Q: What does PBEsol+D3(BJ) give for a two-dimensional crystal of monoclinic Bi2 Sb4 Se3 Te6 in C2/m, #12 (2 ML)?
A: The ionisation energy is 4.8 eV.

Task: estimate the DFT (PBEsol) result for the (11-20) surface of Ga5PAs2Sb2 in R3m (8.2 Å film).
Answer: ionisation energy 4.8 eV

Task: estimate the DFT-LDA result for monoclinic Al1 Ga1 In1 N3 (1 0 0) in C2/m, #12 (15.0 Å thick film).
Answer: ionisation energy 6.9 eV

Q: What does PBEsol+D3 give for tetragonal Cd2 S2 Se1 Zn1 (1 0 0) in I-4m2, #119 (8.1 Å thick film)?
A: The ionisation energy is 5.8 eV.

Task: estimate the PBE+D3(BJ) result for a two-dimensional crystal of rhombohedral Sb2 Se1 Te2 in R3m, #160 (2 ML) (remark: doubtful).
Answer: ionisation energy 4.4 eV

Q: What does DFT-LDA give for a sheet of alpha-SnO in P4/nmm (4 layers)?
A: The ionisation energy is 4.5 eV.
In experiments on SnO (P4/nmm), the ionisation energy is 4.65 eV (film, p-type, measured in air, photoelectron spectroscopy in air).

Task: estimate the DFT (PBEsol) result for the (11-20) surface of GaAl2As2Sb in P3m1 (8.3 Å film).
Answer: ionisation energy 5.0 eV

Task: estimate the DFT (PBEsol) result for the (1 1 0) face of orthorhombic tridymite (SiO2) in C222_1, #20 (13.2 Å thick film).
Answer: ionisation energy 6.6 eV
When SiO2 (amorphous) is measured, the ionisation energy is 9.4 eV.

Q: What does PBE+SOC give for hexagonal Ga1 Se1 (11-20) in P6_3/mmc, #194 (7.7 Å thick film)?
A: The ionisation energy is 5.0 eV.
In experiments on Ga1 Se1 (phase not stated), the ionisation energy is 5.4 eV.

Q: What does HSE06@PBE give for a neutral bismuth-on-antimony antisite (BiSb) in a sheet of Bi1 Sb1 Te3 (simulation box of 20 atoms)?
A: The ionisation energy is 5.3 eV.

Task: estimate the rev-vdW-DF2 result for a sheet of PbSeO3 in P21/m (1 layer).
Answer: ionisation energy 6.2 eV

Q: What does DFT (PBE) give for a (0001) film of GeO2 (about 10 Å thick)?
A: The ionisation energy is 8.2 eV.

Task: estimate the LAK result for a two-dimensional crystal of trigonal S1 Se1 W1 in P-3m1, #164 (5 ML) (remark: doubtful).
Answer: ionisation energy 4.5 eV

Q: What does r2SCAN+D4 give for a two-dimensional crystal of orthorhombic Sb2Se3 (1 layer thick)?
A: The ionisation energy is 5.4 eV.
As measured, Sb2Se3 (orthorhombic, Pbnm setting, Pnma) has an ionisation energy of 5.13 eV ((100) face, XPS valence band edge and secondary electron cut-off).

Task: estimate the HSE06@PBE result for antifluorite Li2S (1 1 0) (6.0 Å thick film).
Answer: ionisation energy 6.1 eV

Task: estimate the PBE0 result for the (110) surface of ScInN2 in P4/mmm (4.5 Å film).
Answer: ionisation energy 4.4 eV